We ran HSE06 on neutral Al_Sc in AlScInLuO6 [R3, rhombohedral] (40-site supercell) and found that its computed widest gap near the Fermi level is 5.025 eV and its computed gap between filled and empty levels is 5.025 eV.
When an atomically thin sheet of alpha-platinic oxide [P-3m1, trigonal] (number of layers: 4) is calculated with r2SCAN+D3(BJ), the electron affinity is 5.57 eV.
We ran rev-vdW-DF2 on ordered MoS1.5Se0.5 [P3m1, trigonal] and found that its computed widest gap near the Fermi level is 0.772 eV and its computed gap between filled and empty levels is 0.772 eV. In the lab, MoS1.5Se0.5 (alloy, P63/mmc) shows an optical gap of 1.79 eV (1 layer, photoluminescence).
When monoclinic zirconium(IV) oxide(001) (5.3 Å thin film) is calculated with CHGNet 0.3.0 (machine-learned potential), the surface energy is 0.83 J/m². Experimentally, ZrO2 (monoclinic, P21/c) has a mean surface energy of 1.9 J/m² (surface enthalpy, derived from experimental data).
We ran PET-OMat-S (machine-learned potential) on Ru5Si3 [Pbam, orthorhombic] and found that its volume is 13.1 Å³ per atom.
When Ge_Al (11-fold site) in Al3Pt2 [P-3m1, trigonal] (sublattice concentration 1/18) is calculated with MACE-MPA-0 (machine-learned potential), the substitution energy is 1.18 eV.
We ran PBEsol on the (10-10) surface of wurtzite ZnS [P63mc] (6.6 Å film) and found that its surface energy is 0.47 J/m².
When an atomically thin sheet of tin ditelluride (SnTe2) is calculated with r2SCAN (remark: doubtful), the work function is 5.36 eV.
We ran PBEsol on the (10-10) surface of cinnabar HgTe [P3121] (14.3 Å film) and found that its electron affinity is 4.62 eV. When HgTe (F-43m) is measured, the electron affinity is 5.5 eV.
When ordered Zr0.5Ti0.5O2(010) [P21/m, monoclinic] (7.7 Å thin film) is calculated with r2SCAN, the surface energy is 0.57 J/m².
We ran PBEsol on ordered AlP0.5As0.5(11-20) [R3m, rhombohedral] (6.0 Å thin film) and found that its electron affinity is 5.16 eV.
When an atomically thin sheet of monoclinic gallium monotelluride [C2/m, monoclinic] (number of layers: 2) is calculated with LDA, the computed smallest direct gap is 1.285 eV. Experimentally, GaTe (C2/m) has a band gap of 1.67 eV (nanostructure, 4 layers, room-temperature photoluminescence peak).
We ran r2SCAN on NiPtSi2 [Pmc21, orthorhombic] and found that its volume is 13.5 Å³ per atom.
We ran PET-OMAD-S (machine-learned potential) on In_Si (site 4 of 9) in ordered Ge0.5Si4.5C [Cm, monoclinic] (sublattice concentration 1/18) and found that its substitution energy is 1.54 eV.
When the (0001) surface of Y2O3 [R-3c] (7.5 Å film) is calculated with PBEsol, the surface energy is 1.49 J/m². As measured, Y2O3 (cubic, Ia-3) has a mean surface energy of 1.66 J/m² (surface enthalpy).
When Al2GaSb3 [P3m1, trigonal] is calculated with PBE, the computed smallest direct gap is 0.553 eV.
We ran PBE on BiBa2Sb2(001) [Immm, orthorhombic] (5.0 Å thin film) and found that its density of states within about 0.2 eV of the Fermi level is 0.713 states/eV per atom.
When titanium monosilicide (TiSi) [Cmmm, orthorhombic] is calculated with SevenNet-l3i5 (machine-learned potential), the formation energy is -0.56 eV per atom. In the lab, TiSi (Pnma) shows a formation enthalpy of -39.2 kcal/mol (298 K).
When Cd3SeS2(110) [Cmc21, orthorhombic] (6.3 Å thin film) is calculated with PET-OMat-S (machine-learned potential), the surface energy is 0.30 J/m².
When BeMgO2(11-20) [P3m1, trigonal] (13.5 Å thin film) is calculated with PBEsol, the electron affinity is 1.73 eV.
We ran PET-OMAD-S (machine-learned potential) on ZrTa4C5 [Immm] and found that its formation energy is -0.77 eV per atom.
We ran PBEsol on Ba2SbVO6 [Pm] and found that its volume is 17.5 Å³ per atom.
When SnPbSeTe(11-20) [R3m, rhombohedral] (8.8 Å thin film) is calculated with TPSS (remark: doubtful: it includes the strain energy of another functional's geometry), the surface energy is 0.24 J/m².
We ran HSE06@PBE on LiCsTeO4(100) [I-4, tetragonal] (12.1 Å thin film) and found that its computed smallest direct gap is 4.531 eV.